Calculated properties

When the (10-14) surface of CdCN2 (space group R-3m) is calculated with r2SCAN+rVV10, the E_vac − E_VBM (semilocal DFT) is 5.61 eV and the electron affinity (semilocal DFT) is 2.86 eV. We ran r2SCAN+rVV10 on the orthorhombic AsBiSe3(210) surface (space group Pnma, orthorhombic) (against: water) and found that its E_vac − E_VBM (semilocal DFT) is 5.11 eV and its electron affinity (semilocal DFT) is 4.51 eV. Experiment gives CaSnO3 (Pnma) an ionisation energy of 8.305 eV (film, 12 nm, in situ UPS). We ran r²SCAN on the orthorhombic calcium tin oxide(010) surface (space group Pnma, orthorhombic) (remark: from the mean of two faces 1.5 eV apart; about 1.3 eV more on a face of like energy) and found that its E_vac − E_VBM (semilocal DFT) is 5.96 eV and its electron affinity (semilocal DFT) is 2.71 eV. When the monoclinic lead(II) phosphate(001) surface (space group C2/c, monoclinic) is calculated with r²SCAN (remark: a learned potential puts a cut that couldn't be used 0.11 J/m² lower), the E_vac − E_VBM (semilocal DFT) is 8.45 eV and the electron affinity (semilocal DFT) is 4.27 eV. When the monoclinic Mo3Na2O16Te3(100) surface (space group C2, monoclinic) (atoms: as cut, against: water) is calculated with r2SCAN+rVV10, the E_vac − E_VBM (semilocal DFT) is 7.53 eV and the electron affinity (semilocal DFT) is 4.86 eV. We ran r2SCAN+rVV10 on the (102) surface of Zn4TeSe2S (space group I-4) and found that its E_vac − E_VBM (semilocal DFT) is 5.80 eV and its electron affinity (semilocal DFT) is 3.95 eV. When the orthorhombic AlLiSeTe(010) surface (space group Pna21, orthorhombic) is calculated with r2SCAN+rVV10, the E_vac − E_VBM (semilocal DFT) is 6.15 eV and the electron affinity (semilocal DFT) is 2.98 eV. When the cubic O6Sm3Tm(110) surface (space group Ia-3, cubic) is calculated with r²SCAN (remark: from the mean of two faces 0.6 eV apart; 4f levels left out), the E_vac − E_VBM (semilocal DFT) is 5.03 eV and the electron affinity (semilocal DFT) is 0.96 eV. When the (01-12) surface of Ba2BiNbO6 (space group R-3) is calculated with r2SCAN+rVV10 (remark: from the mean of two faces 2.3 eV apart), the E_vac − E_VBM (semilocal DFT) is 3.62 eV and the electron affinity (semilocal DFT) is 1.24 eV. When the (10-14) surface of CsDyS2 (space group R-3m) is calculated with r2SCAN+rVV10 (remark: 4f levels left out), the E_vac − E_VBM (semilocal DFT) is 4.67 eV and the electron affinity (semilocal DFT) is 2.27 eV. When the orthorhombic Na2P2Ti(010) surface (space group Ibam, orthorhombic) (against: CdTe) is calculated with r2SCAN+rVV10, the E_vac − E_VBM (semilocal DFT) is 3.64 eV and the electron affinity (semilocal DFT) is 3.10 eV. We ran r2SCAN+rVV10 on the monoclinic O5Pb2W(20-1) surface (space group C2/m, monoclinic) and found that its E_vac − E_VBM (semilocal DFT) is 6.70 eV and its electron affinity (semilocal DFT) is 3.52 eV. When the tetragonal AlBeInTe4(100) surface (space group I-4, tetragonal) (against: ZnTe) is calculated with r2SCAN+rVV10, the E_vac − E_VBM (semilocal DFT) is 5.98 eV and the electron affinity (semilocal DFT) is 4.63 eV. When the rhombohedral tricalcium aluminate(01-12) surface (space group R-3m, rhombohedral) is calculated with r2SCAN+rVV10 (remark: a learned potential puts a cut that couldn't be used 0.11 J/m² lower; the crystal distorts in a learned potential), the E_vac − E_VBM (semilocal DFT) is 4.06 eV and the electron affinity (semilocal DFT) is 0.34 eV. When the orthorhombic As2Cs2Pt(100) surface (space group Cmcm, orthorhombic) (atoms: as cut) is calculated with r²SCAN, the E_vac − E_VBM (semilocal DFT) is 3.57 eV and the electron affinity (semilocal DFT) is 2.47 eV. When the trigonal K2O8RbScV2(0001) surface (space group P-3m1, trigonal) (atoms: as cut) is calculated with r2SCAN+rVV10, the E_vac − E_VBM (semilocal DFT) is 6.10 eV and the electron affinity (semilocal DFT) is 2.58 eV.